{"formula": "Mg6AuGa", "sg": "No. 139", "case": "(100) slab, film 12.3 angstroms in thickness", "xc": "AM05", "remark": "doubtful: it includes the strain energy of another functional's geometry", "surface energy [J/m^2]": 0.79}
{"formula": "YScSn", "sg": "No. 129", "xc": "SevenNet-0 (machine-learned potential)", "formation enthalpy [eV/atom]": -0.72}
{"formula": "L21 VRu2Ga", "case": "neutral gallium antisite on the vanadium site, cell size N_atoms = 32", "xc": "r2SCAN+SOC", "density of states within about 0.4 eV of the Fermi energy [states/eV per atom]": 0.321}
{"formula": "Ga2Al2P3Sb", "sg": "P3m1", "case": "neutral Al-on-Sb antisite, 32-atom cell, from the pure elements", "xc": "r2SCAN+D4", "remark": "doubtful", "E_f [eV]": 0.98}
{"formula": "CuMn5S8", "sg": "No. 216", "case": "neutral interstitial copper, cell size N_atoms = 28", "xc": "PBEsol", "density of states within about 0.4 eV of the Fermi energy [states/eV per atom]": 0.646, "spin polarisation near the Fermi level [%]": -28.38, "total spin moment per cell [μ_B]": 10.29, "highest spin moment of any atom [μ_B]": 3.070}
{"formula": "Nb5MoSn2", "sg": "P-4m2", "xc": "MACE-MPA-0 (machine-learned potential)", "shear modulus (VRH average) [GPa]": 71.19, "isotropic Young's modulus in the Voigt–Reuss–Hill (VRH) scheme [GPa]": 185.1, "elastic stiffness c11 [GPa]": 263.6, "elastic stiffness c12 [GPa]": 92.21, "elastic stiffness c13 [GPa]": 94.07, "elastic stiffness c33 [GPa]": 306.1}
{"formula": "CaLaPd4Ge2", "sg": "P-6m2", "case": "(11-20) surface, 6.5 Å film", "xc": "PBEsol", "density of states within about 0.2 eV of the Fermi energy [states/eV per atom]": 0.517}
{"formula": "La4CoTe2", "sg": "No. 139", "case": "(100) slab, film 12.1 angstroms in thickness", "xc": "r2SCAN", "⟨dNN⟩ [Å]": 2.890, "slab thickness d between the centres of the outermost atoms [Å]": 10.76, "shortest interatomic distance [Å]": 2.356}
{"formula": "η-AuSn4", "sg": "No. 68", "case": "(100) slab, film 13.1 angstroms in thickness", "xc": "HSE06", "work function φ [eV]": 4.30}
{"formula": "Ag2MnAlS4", "sg": "I-4", "case": "neutral Ag vacancy (site 2 of 2), 32-atom cell", "xc": "MS-PBEl", "spin polarisation near the Fermi level [%]": 90.98, "total spin moment per cell [μ_B]": 15, "highest spin moment of any atom [μ_B]": 3.979}
{"formula": "V2CrMn", "sg": "Fm-3m", "case": "neutral V vacancy, 32-atom cell", "xc": "HSE06", "density of states within about 0.4 eV of the Fermi energy [states/eV per atom]": 0.518}
{"formula": "Na2PtTe2", "sg": "No. 36", "case": "phosphorus at the tellurium position (5-fold site), sublattice concentration 1/12", "xc": "r2SCAN", "cell parameter a [Å]": 3.917, "b-axis lattice constant [Å]": 11.40, "lattice parameter c [Å]": 12.13, "avg. dopant–NN distance (2 neighbors) [Å]": 2.313, "relative change in volume per atom [%]": -1.398}
{"formula": "Ge4HfSnO8", "sg": "P2/m", "case": "neutral Ge vacancy (site 1 of 2), 42-atom cell", "xc": "HSE06", "theoretical max. energy gap near EF [eV]": 1.620, "theoretical HOMO-LUMO gap [eV]": 1.620}
{"formula": "RuIrO4", "sg": "I41md", "case": "(110) surface, 6.7 Å film", "xc": "LDA", "density of states within about 0.2 eV of the Fermi energy [states/eV per atom]": 0.770}
{"formula": "MgLa2CBi", "sg": "No. 123", "case": "tin at the magnesium position, sublattice concentration 1/6", "xc": "OFR2", "density of states within about 0.4 eV of the Fermi energy [states/eV per atom]": 0.438}
{"formula": "Sr2PdAg", "sg": "No. 225", "case": "(110) slab, film 7.9 angstroms in thickness", "xc": "HISS", "remark": "doubtful: it includes the strain energy of another functional's geometry", "surface energy [J/m^2]": 0.50}
{"formula": "YIn15P16", "sg": "No. 229", "xc": "PBEsol", "density of states within about 0.4 eV of the Fermi energy [states/eV per atom]": 0.480}
{"formula": "FGT", "sg": "No. 194", "case": "two-dimensional crystal, layer count 1", "xc": "LDA", "magnetic moment [μB per atom]": 0.99}
{"formula": "beta-indium monoselenide", "case": "molybdenum at the selenium position, sublattice concentration 1/16", "xc": "DD-PBE0", "remark": "doubtful: the step to a band edge, which was taken from another method's bands, may not hold here", "theoretical HOMO-LUMO gap [eV]": 0.194}
{"formula": "Pt2Ni8Ga", "sg": "No. 12", "xc": "r2SCAN", "magnetic moment [μB per atom]": 0.49}
{"formula": "Zn2TeSe", "sg": "No. 99", "xc": "HSE06", "remark": "doubtful: it includes the strain energy of another functional's geometry", "formation energy referenced to the P4/nmm phases of ZnTe and ZnSe [meV/atom]": 12.82}
{"formula": "Hf5In2", "sg": "C2/m", "case": "(100) surface, 6.3 Å film", "xc": "PBEsol", "⟨dNN⟩ [Å]": 2.961, "slab thickness d between the centres of the outermost atoms [Å]": 4.953, "shortest interatomic distance [Å]": 2.896}
{"formula": "galena (lead(II) sulfide)", "case": "nickel at the lead position, sublattice concentration 1/16", "xc": "HSE06", "theoretical max. energy gap near EF [eV]": 0.966, "theoretical HOMO-LUMO gap [eV]": 0.966, "total spin moment per cell [μ_B]": 2, "highest spin moment of any atom [μ_B]": 1.570, "observed": "undoped PbS (Fm-3m): band gap 0.41 eV (powder, diffuse reflectance)"}
{"formula": "Mg3InAlO6", "sg": "R3m", "case": "neutral Mg interstitial, 33-atom cell", "xc": "r2SCAN", "maximum host-atom displacement [Å]": 1.037}